Computed values

1. Al2O4Zn spinel [Fd-3m, No. 227]: r2SCAN0, of the electrons alone, at long wavelengths optical birefringence 0.000, real part of the refractive index 1.739; vs experimental value: refractive index = 1.79 (spinel, at 589 nm, mineral gahnite)
2. cubic magnesium nickel oxide (Mg3NiO4) [Pm-3m, No. 221]: Meep, on r2SCAN+U with the gap of HSE06 WGP ER (λ = 365 nm) 0.0 dB, transmission of the wire grid at 365 nm 96 %
3. wurtzite MgO [P63mc]: Boltzmann equation in the hybrid HSE06 wave-like tunneling fraction of κ_L at 300 K from the Boltzmann transport equation with HSE06 0.09 %, ratio of maximum to minimum directional lattice thermal conductivity at 300 K from the Boltzmann transport equation with HSE06 1.22, lattice contribution to the thermal conductivity at 300 K, minimized over direction (Boltzmann equation, HSE06 hybrid functional) 101.22 W/m-K, average phonon broadening relative to mode frequency at 300 K from the BTE with the HSE06 hybrid functional 0.43 %, average lattice thermal conductivity at 300 K (HSE06) 108.6 W/m-K; vs experimental value: MgO (Fm-3m): thermal conductivity = 38 W/(m K) (ceramic, 298 K)
4. Sc2RuSi2 [C2/m]: anisotropic Eliashberg theory in r2SCAN anisotropic Eliashberg T_c (r2SCAN, with any spin-orbit correction) 0.7 K
5. rhombohedral C3OS4Sc8 [R-3m, No. 166]: DFT-r2SCAN magnetic moment per atom 0.0 μB per atom
6. monoclinic intermetallic MnAu3Al [P21/m, No. 11]: DFT-r2SCAN magnetic moment per atom 0.0 μB per atom
7. Mg4CdSe5 [R3m], (11-23) surface: DFT-r2SCAN (remark: may be polar) surface formation energy 0.6 J/m²
8. Y6Al2N [Fm-3m]: DFT-r2SCAN shear modulus 45 GPa, tensile modulus 109 GPa
9. gamma-H2Mg [Pbcn, No. 60]: an independent-particle absorption spectrum (r2SCAN, shifted to HSE06's gap) calculated energy of the absorption threshold above the fundamental gap 0.75 eV, optical anisotropy Δn (589 nm) 0.019, real refractive index (589 nm) 1.92; vs experimental value: H2Mg (alpha, rutile type, P42/mnm): refractive index = 1.95 (at 589.3 nm, in the basal plane, optical measurement)
10. monoclinic molybdenum manganese boride (MoMn3B4) [Pm, No. 6], (012) facet: DFT-r2SCAN surface formation energy 2.5 J/m²
11. tetragonal intermetallic TiCuGa2 [P4/mmm, No. 123]: DFT-r2SCAN E_f -0.4 eV atom⁻¹
12. monoclinic ordered In0.75Al0.25N [Cm, No. 8]: DFT-r2SCAN hydrostatic piezoelectric coefficient d_h 0.4 pC/N, maximum shear-mode piezoelectric charge coefficient 9.6 pC/N, highest piezoelectric coupling k² for thickness-shear vibration 6.4 %
13. defect chalcopyrite CdGa2Se4 [I-4]: DFT-r2SCAN E_f -0.8 eV atom⁻¹
14. monoclinic GeKSe3Tl [C2/m, No. 12]: r2SCAN+rVV10 volume 30 Å3/atom
15. tetragonal Ga4GeSb2Se [I-4, No. 82]: DD-r2SCANH with spin-orbit coupling calculated energy gap 0.6 eV
16. cubic calcium molybdenum oxide (CaMo2O4) [Fd-3m, No. 227], temperature: 300: DFT-HSE06 (remark: without scattering by spins) lattice contribution to the thermal conductivity at 300 K, maximum over all directions (Boltzmann transport, HSE06) 1.67 W/m-K, Tr(κ_L)/3 of the isotope-pure crystal at 300 K from the phonon Boltzmann equation with HSE06 1.28 W/m-K, lattice thermal conductivity along the a axis at 300 K from the Boltzmann transport equation with HSE06 1.08 W/m-K, lattice thermal conductivity along the b axis at 300 K from the Boltzmann transport equation with HSE06 1.08 W/m-K, c-axis lattice thermal conductivity at 300 K from the Boltzmann transport equation with HSE06 1.67 W/m-K
17. orthorhombic nickel palladium silicide (NiPdSi2) [Pmc21, No. 26]: r2SCAN+rVV10 magnetic moment per atom 0.0 μB per atom
18. orthorhombic rhodium selenide (Rh2Se3) [Pbcn, No. 60]: r2SCAN+rVV10 calculated energy gap 0.0 eV
19. TiMoB [Cmcm]: DFT-r2SCAN minimum over directions of the r2SCAN phonon-limited resistivity ρ at 300 K 7.29 μΩ-cm, ratio of the largest to the smallest principal resistivity calculated with r2SCAN 4.49, phonon contribution to the resistivity at 77 K (Ziman formula, r2SCAN meta-GGA) 0.82 μΩ-cm, phonon-limited temperature coefficient of resistivity α (r2SCAN, 300 K) 0.431 % per K, r2SCAN Drude scattering time τ at 300 K 17.4 fs, plasma energy ħω_p (r2SCAN) 5.09 eV
20. Bi4As3S [Pm]: r2SCAN, from the optical spectrum free-carrier plasma frequency ω_p 4.62 eV
21. orthorhombic intermetallic Ba3Au8 [Immm, No. 71]: DFT-r2SCAN magnetic moment per atom 0.0 μB per atom
22. cubic ordered AlSb0.25As0.75 (100) [P-43m, No. 215]: r2SCAN+rVV10 surface formation energy 1.2 J/m²
23. orthorhombic BS3Tm4 [Cmmm, No. 65]: anisotropic Eliashberg theory in r2SCAN anisotropic Eliashberg T_c (r2SCAN, with any spin-orbit correction) 0.0 K
24. La3ScO6 [Ia-3], temperature: 300: Boltzmann equation in r2SCAN directionally averaged lattice thermal conductivity κ_L at 300 K from the r2SCAN phonon BTE 2.63 W/m-K, lowest directional κ_L at 300 K (r2SCAN, phonon BTE) 2.63 W/m-K, r2SCAN Boltzmann-transport lattice thermal conductivity anisotropy (highest/lowest direction) at 300 K 1.00, r2SCAN average phonon linewidth-to-frequency ratio at 300 K 4.9 %, relative coherence contribution to the lattice thermal conductivity at 300 K (BTE, r2SCAN) 21.83 %